{"compound": "CrPd5Au6", "space_group": "Immm", "system": "(001) surface, 17.9 Å film", "method": "optPBE-vdW", "remark": "not the ground state", "theoretical Eg [eV]": 0.00}
{"compound": "cubic trivanadium silicide", "method": "PBEsol", "theoretical Eg [eV]": 0.00, "lab value": "band gap = 0 eV (a metal, no gap)"}
{"compound": "Zr6Co4AgAu", "space_group": "I4/mmm", "method": "TM", "theoretical Eg [eV]": 0.00}
{"compound": "ScZr2Zn6", "space_group": "P6/mmm", "system": "(10-10) surface, 19.2 Å film", "method": "HSE06", "theoretical Eg [eV]": 0.00}
{"compound": "AgCs3F4", "space_group": "Immm", "method": "r2SCAN+rVV10", "theoretical Eg [eV]": 2.71}
{"compound": "Al2Ga3PSb4", "space_group": "R3m", "system": "(11-20) face, d_slab = 4.2 Å", "method": "HISS+SOC", "theoretical Eg [eV]": 2.09}
{"compound": "Au6Ca2Sb", "space_group": "P-3m1", "system": "(10-10) face, d_slab = 16.5 Å", "method": "HSE06", "theoretical Eg [eV]": 0.00}
{"compound": "rubidium hexafluorobromate", "space_group": "R-3m", "method": "r2SCANh", "theoretical Eg [eV]": 5.13}
{"compound": "O3RuTi", "space_group": "P21/m", "system": "(0 0 1) face, d_slab = 13.4 Å", "method": "PBEsol+U", "theoretical Eg [eV]": 0.68}
{"compound": "In2MnSe6Zr2", "space_group": "C2/m", "system": "(0 1 0) face, d_slab = 11.3 Å", "method": "HSE06", "theoretical Eg [eV]": 1.06}
{"compound": "TaCo2Ni", "system": "(100) film, about 9 Å thick, with Cu for the outermost Co", "method": "HISS", "theoretical Eg [eV]": 0.00}
{"compound": "Al2BRh6", "space_group": "Fm-3m", "system": "(1 1 1) face, d_slab = 4.5 Å", "method": "HSE06", "theoretical Eg [eV]": 0.00}
{"compound": "Ni3Sn4", "space_group": "P-1", "method": "HSE06", "theoretical Eg [eV]": 0.00, "lab value": "Ni3Sn4 (C2/m): band gap = 0 eV (metallic, no gap)"}
{"compound": "α-B2CU", "system": "(0 0 1) face, d_slab = 12.2 Å", "method": "SG4", "theoretical Eg [eV]": 0.00, "lab value": "bulk B2CU (β, rhombohedral, R-3m): band gap = 0 eV (a metal, no gap)"}
{"compound": "O3SnZr", "space_group": "R-3", "system": "nanosheet, 3-layer slab", "method": "r²SCAN", "theoretical Eg [eV]": 2.53}
{"compound": "Hg4O8STe", "space_group": "P2", "method": "HSE06@PBE", "theoretical Eg [eV]": 2.10}
{"compound": "Bi2CsPtRb", "space_group": "Cmcm", "method": "GW (G₀W₀@r2SCAN)", "theoretical Eg [eV]": 0.84}
{"compound": "CuNi2Ti", "space_group": "Pmmn", "method": "HSE12s", "theoretical Eg [eV]": 0.00}
{"compound": "BaSrPtGe", "space_group": "R3m", "method": "HSE06", "theoretical Eg [eV]": 0.00}
{"compound": "GaO3Si", "space_group": "P-31m", "system": "(11-20) face, d_slab = 7.0 Å", "method": "HSE06", "theoretical Eg [eV]": 4.68}
{"compound": "AlCu2InS4", "space_group": "I-42m", "system": "(1 0 0) face, d_slab = 13.5 Å", "method": "WC", "theoretical Eg [eV]": 0.67}
{"compound": "AsCu3S4", "space_group": "Fmm2", "method": "rMS-RPBEl", "remark": "doubtful: the gap is so narrow that the bands may be crossed or inverted", "theoretical Eg [eV]": 0.02, "lab value": "AsCu3S4 (phase not stated): band gap = 1.24 eV (298 K)"}
{"compound": "TaSn2S4Se2", "space_group": "C2/m", "system": "sheet, 2 layers", "method": "HSE06+D3(BJ)", "theoretical Eg [eV]": 0.00}
{"compound": "MgY2CoO6", "space_group": "R-3", "system": "(11-20) surface, 5.4 Å film", "method": "HSE06", "theoretical Eg [eV]": 2.52}